CaF<sub>2</sub> in Fm-3m, No. 225, point defect S<sub>F</sub>, 1 in every 16 substituted | PBE | lattice constant a 5.632 Å | mean distance from the doped site to its 4 nearest neighbours 2.609 Å | change in volume per atom 6.809 %
HfWN<sub>2</sub> in P-6m2, No. 187 | PBE | lattice constant a 2.946 Å | lattice constant c 5.914 Å
Ba2PbSnO6 in C2/m | PBE | lattice constant a 10.46 Å | lattice constant b 6.030 Å | lattice constant c 6.089 Å
CaZrS<sub>3</sub> in R32, No. 155 | PBE | lattice constant a 6.810 Å | lattice constant c 17.98 Å | density 3.138 g/cm³ | mean distance to the nearest neighbour 2.619 Å | mean distance from Zr to its 6 nearest neighbours 2.590 Å
CsCuO<sub>2</sub> in Cmcm, No. 63, point defect Zn<sub>Cu</sub>, 12.5% Zn-doped | PBEsol | lattice constant a 5.236 Å | lattice constant b 12.04 Å | lattice constant c 5.486 Å | mean distance from the doped site to its 4 nearest neighbours 1.903 Å | change in volume per atom 0.669 %
MgCdZnS<sub>3</sub> in P3m1, No. 156, point defect In<sub>Cd</sub> (site 2 of 2), 1 in every 6 substituted | PBE | lattice constant a 4.020 Å | lattice constant c 19.92 Å | mean distance from the doped site to its 4 nearest neighbours 2.587 Å | change in volume per atom 1.062 %
Ga<sub>2</sub>O<sub>3</sub>, thin (100)-oriented layer, ≈12-Å-thick layer | PBE | lattice constant a 3.088 Å | lattice constant b 5.883 Å | mean distance to the nearest neighbour 1.887 Å | height between the outermost atoms 10.17 Å
ordered HfSe<sub>1.5</sub>Te<sub>0.5</sub> in P-3m1, No. 164 | PBE+D3(BJ) | lattice constant a 3.745 Å | lattice constant c 24.94 Å
hexagonal BaI<sub>2</sub>, point defect Se<sub>I</sub> (4-fold site), 16.7% Se-doped | PBE | lattice constant a 9.235 Å | lattice constant c 5.251 Å | mean distance from the doped site to its 4 nearest neighbours 3.245 Å | change in volume per atom -3.521 %
CoWP in Pnma, No. 62, point defect Hf<sub>W</sub>, 1 in every 8 substituted | r2SCAN | lattice constant a 5.848 Å | lattice constant b 3.685 Å | lattice constant c 6.739 Å | mean distance from the doped site to its 15 nearest neighbours 2.780 Å | change in volume per atom 1.164 %
ordered W<sub>0.6</sub>Mo<sub>0.4</sub> in Fmmm, No. 69, point defect Nb<sub>W</sub> (next to 2 Mo and 6 W), 16.7% Nb-doped | r2SCAN | lattice constant a 3.172 Å | lattice constant b 4.491 Å | lattice constant c 22.44 Å | mean distance from the doped site to its 8 nearest neighbours 2.766 Å | change in volume per atom 1.148 %
ordered Ge<sub>0.8</sub>Si<sub>0.2</sub> in Cm, No. 8 | PBE | lattice constant a 6.983 Å | lattice constant b 4.032 Å | lattice constant c 16.62 Å
Zr<sub>3</sub>Se<sub>2</sub>S<sub>4</sub> in P-1, No. 2 | r2SCAN+D3(BJ) | lattice constant a 6.420 Å | lattice constant b 6.420 Å | lattice constant c 7.010 Å | density 4.347 g/cm³ | mean distance to the nearest neighbour 2.588 Å | mean spacing of the layers 5.990 Å
OsSb<sub>2</sub> in Pnnm, No. 58 | PBE | lattice constant a 6.012 Å | lattice constant b 6.759 Å | lattice constant c 3.252 Å; vs experiment: a = 5.912, b = 6.653, c = 3.196 Å (diffraction, on the paper's own axes)
Si<sub>9</sub>C in R3m, No. 160, point defect N<sub>C</sub>, 1 in every 4 substituted | PBEsol | lattice constant a 3.744 Å | lattice constant c 45.53 Å | mean distance from the doped site to its nearest neighbour 1.679 Å | change in volume per atom 1.931 %
zincblende Si<sub>0.5</sub>Ge<sub>0.5</sub> in F-43m, No. 216 | r2SCAN | lattice constant a 5.543 Å